Calculated properties

GGA-PBEsol gives Ga2AlInO6 (Cm) a crystallographic density Dx of 5.585 g/cm3, an average nearest-neighbor distance of 1.858 Å, a unit-cell parameter a of 12.53 Å, a cell length b of 3.110 Å, a unit cell dimension c of 5.904 Å and a lattice angle β of the conventional cell of 102.9 deg.

GGA-PBEsol gives a Ta substitutional on W in MoO6W (P4cc) (1 out of 4) (remark: doubtful: the moment doesn't fit the electron count, so bands are partly filled on this k-mesh) a total magnetic moment per cell of 0.538 μB and a maximum spin magnetic moment on a single atom of 0.058 μB.

GGA-PBEsol predicts that Sr2CN2Cl2 (C2/m) has a unit-cell parameter a of 9.606 Å, a cell length b of 4.231 Å, a unit cell dimension c of 7.190 Å and a lattice angle β of the conventional cell of 98.22 deg. When Sr2CN2Cl2 (C2/m) is measured, a = 9.623, b = 4.251, c = 7.25 Å (single crystal, single-crystal structure determination, on the paper's own axes).

BLYP gives the (101) surface of RuNi (P4/mmm) (10.6 Å film) a density of electronic states g(E) within roughly 0.2 eV on either side of the Fermi level of 1.516 states/eV per atom.

LAK predicts that a neutral F vacancy in F6SiTl2 (Fm-3m) (36 atoms per supercell) has a total magnetic moment per cell of 1 μB and a maximum spin magnetic moment on a single atom of 0.143 μB.

GGA-PBEsol predicts that the (010) surface of Ta2O5 (Cmmm) (19.5 Å film) has a VBM depth below vacuum of 5.64 eV.

PET-OMat-S (machine-learned potential) predicts that TaNb2N3 (Amm2) has a formation energy of -1.17 eV per atom.

SevenNet-0 (machine-learned potential) predicts that In4Al3GaN8 (Pm) has a K0 of 158 GPa.

GGA-PBEsol predicts that a neutral O interstitial in Zr6Co4GeSi5 (Cm) (48-atom cell, from the pure elements) has a formation energy of -4.19 eV.

optB88-vdW gives HfSeTe (P3m1) a density of electronic states g(E) within roughly 0.2 eV on either side of the Fermi level of 0.166 states/eV per atom and a ⟨vF⟩ of 3.866 10⁵ m/s.

GGA-PBE gives N3Ti2Zr (P2/m) (remark: doubtful: it includes the strain energy of another functional's geometry) a formation energy of -1.66 eV per atom.

GGA-PBEsol gives a Sn substitutional on Ge (4-fold site) in BaClGe2Hf (Cc) (12.5% Sn-doped) a unit-cell parameter a of 16.27 Å, a cell length b of 5.408 Å, a unit cell dimension c of 6.113 Å, an average bond length at the dopant site (4 nearest neighbors) of 2.836 Å and a per-atom volume change ΔV/V0 of 1.633 %.